cubic PtCoAl2 (Fm-3m, No. 225) was studied in DFT (r2SCAN), where its volume per atom equals 13 Å³ per atom. Within SevenNet-0 (machine-learned potential), cubic double perovskite Sr2CrReO6 ((110)-plane biaxial strain: -1.2%) is found to have a volume per atom of 12 Å³ per atom. Within DFT (PBEsol), trigonal CdZnSe2 (P3m1, No. 156) ((0001)-plane biaxial strain: -0.5%) is found to have a volume per atom of 25 Å³ per atom. Within rigid-ion Morse (force field), protoenstatite (MgSiO3) ((001)-plane biaxial strain: -2.4%) is found to have a volume per atom of 11 Å³ per atom. Measurements on unstrained MgSiO3 (Pbcn) find a volume of 10.76 Å³/atom (298 K, diffraction). Within DFT (PBEsol), orthorhombic Hf3Co4Ni2Si6 (F222, No. 22) ((001)-plane biaxial strain: +0.5%) is found to have a volume per atom of 13 Å³ per atom. InAlP2 (P3m1) (P3m1 order with 33% unlike pairs) was studied in MS2, where its volume per atom equals 23 Å³ per atom. monoclinic Cd2ZnSSe2 (Cm, No. 8) was studied in DFT (LDA), where its volume per atom equals 24 Å³ per atom. Within DFT (PBEsol), trigonal Au3CuSn4 (P-3m1, No. 164) is found to have a volume per atom of 21 Å³ per atom. tetragonal CdIn2Se4 (I-42m, No. 121) ((001)-plane biaxial strain: +2.4%) was studied in PBEsol+D3(BJ), where its volume per atom equals 27 Å³ per atom. Within MACE-MPA-0 (machine-learned potential), Ge2Sb2Se2Te3 (Cm) (+1.2% biaxial strain in the (001) plane) is found to have a volume per atom of 31 Å³ per atom. Within GFN1-xTB (tight binding), orthorhombic Ag5Cl3I2 (Immm, No. 71) is found to have a volume per atom of 25 Å³ per atom. tetragonal Pb3HfTi2O9 (P4/mmm, No. 123) was studied in DFT (PBEsol), where its volume per atom equals 13 Å³ per atom.